Computed values

When AgCNSe (Pnnm) is calculated with r2SCAN, the mean electron effective mass is 0.52 m_e.
We ran vdW-DF2 on Rh2MgS4 (Fd-3m) (remark: without LO-TO splitting) and found that its highest zone-center phonon frequency is 353 cm-1.
We ran PET-OMAD-S (machine-learned potential) on MoTi2SiGe5 (C2) and found that its shear modulus (Hill average) is 97.38 GPa, its Young's modulus (Hill average) is 236.6 GPa, its Poisson's ratio (Hill average) is 0.215, its longitudinal speed of sound in a polycrystal is 6.100 km/s, its transverse speed of sound in a polycrystal is 3.675 km/s and its elastic Debye temperature is 491.5 K.
When GaPt6Sc (P4/mmm) is calculated with PBEsol (remark: without LO-TO splitting), the highest zone-center phonon frequency is 262 cm-1.
When Co4PtGe4 (I4/mmm) is calculated with PBEsol, the density of states within about 0.2 eV of the Fermi level is 0.858 states/eV per atom, the spin polarisation near the Fermi level is 9.96 % and the largest spin moment on one atom is 0.222 μB.
We ran PET-OMat-S (machine-learned potential) on IrLaSiP (P4/nmm) and found that its lowest optical phonon at the zone centre (negative if imaginary) is 70.04 cm⁻¹.
We ran r2SCAN on Ni3Ag6Sn2Bi (P3m1) and found that its density of states within about 0.4 eV of the Fermi level is 0.415 states/eV per atom.
We ran HSE06 on IrCo7Ti8 (I4/mmm) (under an applied pressure of 8 GPa) and found that its net magnetic moment is 0.44 μB/atom.
When C8H6S2 (P21/c) (+1.5% uniaxial strain along [001]) is calculated with SCAN, the mean electron effective mass is 2.88 m_e.
When AuNb5 (C2/m) is calculated with r2SCAN, the volume is 17.9 Å³/atom.
Measurements on SnZnO3 (phase not stated) find a band gap of 3.5 eV (1e+20 carriers per cm³). We ran PBEsol+D3(BJ) on SnZnO3 (R32) and found that its calculated band gap is 1.02 eV.
We ran r2SCAN+rVV10 on Ti4S5Te3 (Pm) (remark: doubtful: it includes the strain energy of another functional's geometry) and found that its formation energy is -1.31 eV/atom.
We ran evGW0@PBEsol on Mg2GeTe4 (I-42m) (on the lattice of Mg2SiTe4) and found that its calculated smallest direct gap is 2.647 eV.
We ran N12 on AuZnNi8Lu2 (P-4m2) (in the Sc2Ni8ZnAu lattice) and found that its density of states within about 0.4 eV of the Fermi level is 0.839 states/eV per atom.
We ran rev-vdW-DF2 on SrGe2P2 (R-3m) and found that its volume is 22.3 Å³/atom.
We ran r2SCAN on Ga2Ru3B2 (Cmmm) (+2.4% uniaxial strain parallel to [001]) and found that its longest distance from Ru to its first shell of neighbours is 2.554 Å and its mean transverse strain is -0.832 %.
We ran GFN1-xTB (tight binding) on CSi7 (P-4m2) and found that its lowest optical phonon at the zone centre (negative if imaginary) is 115.6 cm⁻¹.
When Ni2CuPt12 (I4/m) is calculated with SevenNet-0 (machine-learned potential), the elastic constant C44 is 70.95 GPa, the Poisson's ratio (Hill average) is 0.404, the longitudinal speed of sound in a polycrystal is 3.824 km/s, the transverse speed of sound in a polycrystal is 1.537 km/s and the elastic Debye temperature is 210.6 K.
When CdClI (P-1) is calculated with MACE-MPA-0+D3(BJ) (machine-learned potential), the volume is 30.3 Å³/atom.
When Mo3Nb5 (P4/mmm) (under an applied pressure of 5 GPa) is calculated with r2SCAN (remark: doubtful: the k-mesh, or the interpolation on it, may be too coarse), the density of states within about 0.2 eV of the Fermi level is 0.770 states/eV per atom.
When CrO (P4_2/mmc) is calculated with r2SCAN+rVV10 (remark: not the ground state), the net magnetic moment is 1.70 μB/atom.
When CuHfZr (P4/mmm) is calculated with optB86b-vdW (remark: doubtful: it includes the strain energy of another functional's geometry), the formation energy is -0.16 eV/atom.
When PtIrRuMo3 (Amm2) (+2.4% uniaxial strain parallel to [001]) is calculated with r2SCAN, the volume is 15.0 Å³/atom.
We ran SevenNet-l3i5 (machine-learned potential) on RuCo8 (I4/mmm) and found that its lowest optical phonon at the zone centre (negative if imaginary) is 120.8 cm⁻¹.
As measured, AlCo (Pm-3m) has a bulk modulus of 162 GPa. When B2 AlCo (Pm-3m) is calculated with vdW-DF-cx, the bulk modulus is 190 GPa.
We ran PBEsol on FeMn2Sr3O9 (P3m1) and found that its formation energy is -2.21 eV/atom.
When C7H8S (P2_1) (ε_biax = +3.6% in the (010) plane) is calculated with r2SCAN+D4, the mean electron effective mass is 1.41 m_e.
When GaFeInF6 (C2) is calculated with AM05 (remark: doubtful), the calculated band gap is 0.00 eV.
We ran r2SCAN+D3(BJ) on C2N2Te2 (P2_12_12_1) (under an applied pressure of 1 GPa) (remark: doubtful) and found that its hole mass (harmonic mean over directions) is 2.575 m_e.
When ZnNi2Sc2 (Immm) (under an applied pressure of 4 GPa) is calculated with PBEsol+DMFT, the calculated band gap is 0.00 eV.
We ran mBJ on CO2-III (under an applied pressure of 4 GPa) and found that its mean electron effective mass is 1.54 m_e.
When In2B4N3As3 (Amm2) is calculated with r2SCAN (remark: doubtful: the gap is so narrow that the bands may be crossed or inverted), the calculated smallest direct gap is 0.076 eV.